DSH predicts that C14H10N4O4 (P-1) (under 1.5 GPa pressure) has a computed band gap of 6.14 eV.

TM predicts that HfVS3Te (P3m1) (+3% biaxial strain in the (0001) plane) has a computed band gap of 0.00 eV.

DFT-HSE06 gives CuAgSbO3 (Pc) (using the CuAgBiO3 cell parameters) a computed band gap of 2.21 eV.

DFT (LDA) predicts that AsS (Cmc2_1) (under 4.5 GPa pressure) has a computed band gap of 0.00 eV. Experiment gives AsS (P21/c) at ambient pressure a band gap of 2.4 eV (single crystal, photoconductivity threshold).

DFT-HSE06 gives Ag2SbGaSe4 (Ama2) a computed band gap of 0.36 eV.

DFT-HSE06 gives Co2NiCuAl4 intermetallic (Pmm2) a computed band gap of 0.00 eV.

N12 predicts that Ni3Pb4 intermetallic (C2/m) (using the Ni3Sn4 cell parameters) has a computed band gap of 0.00 eV.

r²SCAN0 gives Al4GeO4 (Cmc2_1) a computed band gap of 4.52 eV.

HISS gives TaAu3 intermetallic (Pmmn) a computed band gap of 0.00 eV.

HSE06+D3 predicts that hafnium selenide (HfSe3) (P2_1/m) has a computed band gap of 1.01 eV. Experimentally, HfSe3 (P21/m) has an optical gap of 1.02 eV (ZrSe3 type, diffuse reflectance spectroscopy).

DSH gives BaMg2Si2O7 (C2/c) (biaxially strained by +4.5% in the (001) plane) a computed band gap of 8.37 eV.

vdW-DF gives NbSnS3Se (P3m1) a computed band gap of 0.00 eV.

v2-sregTM gives Nb2WCo5Ni4 intermetallic (Pmm2) a computed band gap of 0.00 eV.

TM gives scandium carbide (Sc4C3) (I-43d) (biaxially strained by +0.5% in the (001) plane) a computed band gap of 0.42 eV.

r²SCAN50 predicts that C18H10Cl2O2S2 (P-1) has a computed band gap of 4.36 eV. Experiment gives C18H10Cl2O2S2 (P-1) an optical gap of 2.08 eV (295 K, optical spectroscopy).

DFT (LDA) predicts that NbMo3S2Se6 (P-6m2) has a computed band gap of 0.00 eV.